First-principles data

Al$_6$Cu$_4$CoRu (P2/m) by DFT (PBEsol) -> energy of formation -0.22 eV/atom
HfTiTe4 (P-3m1) by r2SCAN meta-GGA (remark: doubtful: it includes the strain energy of another functional's geometry) -> energy of formation -0.89 eV/atom
FeSi (Pm-3m) by DFT (PBE) -> energy of formation -0.45 eV/atom; vs lab value: FeSi (P213): formation enthalpy -78.8 kJ/mol (298.15 K)
WNbS$_2$Se$_2$ (P3m1) by PBE+D3(BJ) -> energy of formation -0.86 eV/atom
PbSnP2 (R3m) by PBE+D3(BJ) -> energy of formation 0.13 eV/atom
In$_2$CS (R3m) by DFT-LDA (remark: doubtful) -> energy of formation 0.22 eV/atom
CuAu-ordered AlGaN$_2$ by DFT (PBEsol) -> energy of formation -1.04 eV/atom
Hg$_5$CdS$_6$ (P1) by r2SCAN meta-GGA (remark: doubtful) -> energy of formation -0.30 eV/atom
β1-SiNi$_3$ by DFT (PBEsol) -> energy of formation -0.53 eV/atom; vs lab value: formation enthalpy -149 kJ/mol (298 K)
In$_8$AuPd (C222) by PET-OMAD-S (machine-learned potential) -> energy of formation -0.17 eV/atom
Sn$_2$STe (P4/mmm) by r2SCAN meta-GGA -> energy of formation -0.24 eV/atom
Fe$_2$GeSi (P$\bar{6}$m2) by DFT (PBE) (remark: doubtful: it includes the strain energy of another functional's geometry) -> energy of formation -0.23 eV/atom
AlCuRh (P3m1) by DFT (PBEsol) -> energy of formation -0.27 eV/atom
LiGeSi (R3m) by PET-OMAD-S (machine-learned potential) -> energy of formation -0.09 eV/atom
TaScMg$_2$O$_6$ (P4/mmm) by DFT (PBEsol) -> energy of formation -2.56 eV/atom
Ga3Al3NAs5 (Pmm2) by PET-OMAD-S (machine-learned potential) -> energy of formation -0.28 eV/atom
MgCdZn2O4 (P3m1), P3m1 order with 30% unlike pairs by DFT-LDA -> energy of formation -1.75 eV/atom
Ru$_2$TaTi (P4/mmm) by DFT (PBEsol) -> energy of formation -0.53 eV/atom
ZrHfS$_4$ (P2$_1$/c) by PET-OMAD-S (machine-learned potential) -> energy of formation -1.50 eV/atom
ilmenite lithium niobate by WC -> energy of formation -2.68 eV/atom; vs lab value: LiNbO3 (rhombohedral, R3c): formation enthalpy -1342 kJ/mol, or -2.782 eV/atom (powder, 298 K, oxide melt solution calorimetry with thermochemical cycle)
MoW$_2$TiS$_8$ (P3m1) by optB88-vdW -> energy of formation -1.13 eV/atom
NiCoMn$_2$Sb$_2$ (R3m) by DFT (PBE) (remark: doubtful: it includes the strain energy of another functional's geometry) -> energy of formation -0.12 eV/atom
tetragonal perovskite AgCsF$_3$ by SevenNet-0 (machine-learned potential) -> energy of formation -1.85 eV/atom
In2Ga3AlP6 (Cm) by PBE+D3 (remark: doubtful: it includes the strain energy of another functional's geometry) -> energy of formation -0.40 eV/atom